First-principles data

At the DFT-HSE06 level, a nickel dopant on a phosphorus site in chalcopyrite-type CuPN$_{2}$ (1/8 substitution) (remark: doubtful: the moment doesn't fit the electron count, so bands are partly filled on this k-mesh) shows a calculated widest gap in the density of states around E$_{F}$ of 1.535 eV, a calculated electronic gap between occupied and empty levels of 0.000 eV, a total spin magnetic moment of the cell of 2.5 μ_B and a maximum site-projected spin moment of 1.664 μ_B. According to TM, a germanium dopant on an antimony site in Na$_{4}$Ag$_{2}$PSb (Amm2, #38) (1/4 substitution) has a calculated widest gap in the density of states around E$_{F}$ of 0.325 eV and a calculated electronic gap between occupied and empty levels of 0.000 eV. At the HISS level, a tantalum dopant on an indium site in wurtzite InAs (6.25% Ta doping) (remark: doubtful) shows a calculated widest gap in the density of states around E$_{F}$ of 0.570 eV. In experiments on InAs (wurtzite, P63mc), the band gap is 0.48 eV (nanostructure, 10 K, polarized photocurrent spectroscopy). According to DFT-r2SCAN, a neutral Ba-on-Pr antisite in Ba2PrSbO6 (R-3) (40-atom cell) has a calculated widest gap in the density of states around E$_{F}$ of 1.061 eV and a calculated electronic gap between occupied and empty levels of 0.000 eV.